First-principles data

crystal; symmetry; system; theory; result; measured
Pb6Se5; C2/m, #12; -; r2SCAN+rVV10; calculated VBM–CBM gap 0.00 eV; -
Li2NiO2; Immm; -; r2SCANh; volume per atom 9.1 Å³ per atom; volume = 9.39 Å³/atom (diffraction)
FePdAs; I-4m2; -; r2SCAN; "volumetric mass density 8.13 g/cm³; cohesive energy 3.99 eV per atom; total density of states (TDOS) at EF 0.692 per eV per atom"; -
Zn3Co2MnO6; Pm, #6; -; r2SCAN+U; B0 142 GPa; -
MgV2Pd2; I4/mmm; -; PBEsol; formation energy -0.29 eV per atom; -
La3TiO6; P2_1/c, #14; -; the learned potential PET-MAD, at its own relaxed structure and not DFT's; "V0 (MLIP-relaxed structure) 14.60 Å³ per atom; E_f (MLIP energies, MLIP-relaxed geometries) -3.536 eV per atom; MLIP energy above competing phases (MLIP-relaxed structures) 67 meV per atom"; -
Ca5P3; C2/m; -; r2SCANh; volume per atom 25.1 Å³ per atom; -
double perovskite Ca2FeOsO6; P21/c; start: r²SCAN; G0W0@r2SCAN; "G₀W₀(r²SCAN) bandgap 1.56 eV; smallest same-spin direct gap from G0W0 on top of r²SCAN 1.98 eV; spin splitting of the conduction band edge (r2SCAN+G0W0) 0.34 eV; exchange splitting of the valence band maximum from G₀W₀ on top of r²SCAN 0.87 eV"; band gap = 1.2 eV